Simulation summary

We ran DFT-HSE06 on hexagonal W₃MoS₈ in No. 187 and found that its computed band gap is 1.35 eV. Experiment gives Mo0.25W0.75S2 (alloy, P63/mmc) a band gap of 2.27 eV (1 layer, 300 K, scanning tunnelling spectroscopy).
When cubic HfHgCu₄ in No. 216 is calculated with DFT-r2SCAN, the computed band gap is 0.00 eV.
When MnRh2Al3 in P4/mmm (+1.5% biaxial strain in the (001) plane, other dimensions held) is calculated with DFT-HSE06, the computed band gap is 0.00 eV.
When rhombohedral BaAlGaB₂O₇ in No. 146 (uniaxially strained by -1.2% along [112̄0]) is calculated with DFT-r2SCAN, the computed band gap is 4.97 eV.
When orthorhombic tin monosulfide in No. 62 (+3% biaxial strain parallel to (001)) is calculated with GW (G₀W₀@r²SCAN), the computed band gap is 1.62 eV. In experiments on unstrained SnS (orthorhombic layered, Pnma), the band gap is 1.15 eV (80 K, optical absorption).
We ran DFT-PBEsol on Na2BiOF5 in I4mm and found that its computed band gap is 1.80 eV.
When L12 FePd3 in Pm-3m (at 2.5 GPa) is calculated with WC, the computed band gap is 0.00 eV. Experimentally, FePd3 (Pm-3m) at ambient pressure has a band gap of 0 eV (a metal, no gap).
When monoclinic MoSSe in No. 11 (keeping the ZrSSe lattice) is calculated with PBEsol+DMFT, the computed band gap is 0.00 eV. In experiments on MoSSe (P3m1), the band gap is 1.96 eV (film, 1 layer, 13 K, scanning tunnelling spectroscopy).
We ran DFT-r2SCAN on InAl5Sb6 in C222 and found that its computed band gap is 1.42 eV.
When monoclinic RbKAuAs in No. 11 is calculated with DFT-HSE06, the computed band gap is 1.55 eV.
We ran DFT-HSE06 on orthorhombic CuAlSiO₄ in No. 74 and found that its computed band gap is 2.23 eV.
When tetragonal Ti₂W in No. 139 (-1.5% biaxial strain parallel to (001)) is calculated with HISS, the computed band gap is 0.00 eV.
When orthorhombic SnSi₂ in No. 74 ((001) biaxial strain, ε∥ = -2.25%, ε⊥ = 0) is calculated with optB88-vdW, the computed band gap is 0.00 eV.
We ran DFT-HSE06 on tetragonal Nb₅Ag in No. 123 (keeping the Nb₅Cu lattice) and found that its computed band gap is 0.00 eV.
We ran PBEsol+SOC on orthorhombic Ta₂AlCo₅ in No. 21 and found that its computed band gap is 0.00 eV.
When cubic Ta₇Ir in No. 200 is calculated with DFT-HSE06, the computed band gap is 0.00 eV.
We ran DFT-HSE06 on tetragonal MgHg₃S₄ in No. 121 and found that its computed band gap is 1.37 eV.
We ran DFT-PBEsol on hexagonal YMgB₄ in No. 191 (SL with (m, n) = (1, 1)) and found that its computed band gap is 0.00 eV.
When LaYPt2B2N2 in P4mm is calculated with HSE12s, the computed band gap is 0.00 eV.
When cubic MoGa₃ in No. 221 is calculated with AM05, the computed band gap is 0.00 eV.
We ran HSEsol on orthorhombic Ga₃PAsBi in No. 44 (keeping the Ga₃PAsSb lattice) and found that its computed band gap is 0.46 eV.
When tetragonal copper indium diselenide in No. 115 (-3% biaxial strain parallel to (001)) is calculated with DFT-HSE06, the computed band gap is 0.76 eV. Experiment gives CuInSe2 (phase not stated) a band gap of 1.04 eV (direct, p-type).
We ran DFT-r2SCAN on wurtzite aluminum arsenide in No. 186 (remark: doubtful: the k-points may have missed a band edge, or a crossing of bands) and found that its computed band gap is 2.12 eV. Experiment gives AlAs (F-43m) a band gap of 2.16 eV (approximate).
We ran PBEsol+DMFT on rhombohedral Y₂CoNiSe₆ in No. 148 and found that its computed band gap is 0.00 eV.
We ran DFT-HSE06 on monoclinic Ga₄PAs₃ in No. 6 (keeping the Al₄PAs₃ lattice) and found that its computed band gap is 1.53 eV. Experimentally, Ga4PAs3 (alloy, F-43m) has a band gap of 1.72 eV (film, photoluminescence).
We ran DFT (LDA) on rhombohedral aluminum monotelluride in No. 166 and found that its computed band gap is 1.01 eV.
We ran HISS+SOC on orthorhombic TaRuIrAl in No. 47 and found that its computed band gap is 0.00 eV.
We ran DFT (LDA) on HfGe2TiO8 in Cmm2 and found that its computed band gap is 1.73 eV.
When InAlWO6 in P-31c (+2% biaxial strain in the (0001) plane) is calculated with r²SCAN+D3(BJ)-ATM, the computed band gap is 2.91 eV.
When MgMnC2O6 in R-3 is calculated with DFT-r2SCAN, the computed band gap is 3.54 eV.
We ran DFT (LDA) on tetragonal TiPtAl₅ in No. 123 and found that its computed band gap is 0.00 eV.
When WN2 in P-6m2 (+1.2% biaxial strain in the (10-10) plane) is calculated with DFT (LDA), the computed band gap is 1.03 eV.